Calculated properties

Crystal & Space group & Case & Functional & Remark & Result & experiment \\
\hline
InGa$_2$BSb$_4$ & R3m & - & MACE-MPA-0 (machine-learned potential) & - & elastic constant C$_{44}$ 18.10 GPa; Poisson's ratio from the Hill-averaged bulk and shear moduli 0.317; empirically estimated Vickers hardness 3.106 GPa; polycrystalline longitudinal sound velocity 3.732 km/s; transverse wave speed c$_T$ in a polycrystalline solid 1.931 km/s; Debye temperature derived from elastic moduli 211.2 K & - \\
CsScBiH & P3m1 & - & PET-MAD-S 1.6 (machine-learned potential) & without LO-TO splitting & top zone-centre optical mode 1389 cm^-1 & - \\
rhombohedral antimony telluride & - & +1.6% uniaxial strain along [1-100] & HSE06+D3(BJ) & - & volume 30.4 Å³ per atom & unstrained Sb2Te3 (R-3m): volume = 31.24 Å³/atom (diffraction) \\
CaLuS$_2$ & P4/mmm & - & r2SCAN & - & E$_{form}$ -2.26 eV/atom & - \\